DFT results

When Sr3Ni2O5 (space group Immm) is calculated with r2SCAN, the volume is 13.5 Å³/atom.
We ran r2SCAN on Ga3SiO6 (space group R-3) and found that its volume is 10.1 Å³/atom.
When BaAu2Sb2 (space group P21/m) is calculated with r2SCAN, the volume is 26.8 Å³/atom.
We ran r2SCAN+rVV10 on Li2CaHfF8 (space group I-4) and found that its volume is 11.2 Å³/atom. Measurements on it find a volume of 11.43 Å³/atom (diffraction).
We ran r2SCAN+U+rVV10 on SrMn5Br12 (space group C2/m) and found that its volume is 28.3 Å³/atom.
When ordered BeTe0.5S0.5 (space group I-42d) is calculated with r2SCAN, the volume is 18.2 Å³/atom.
When BaRh2Ga3 (space group Cmcm) is calculated with r2SCAN, the volume is 19.5 Å³/atom.
We ran r2SCAN on Y6CdIn5 (space group Immm) and found that its volume is 26.4 Å³/atom.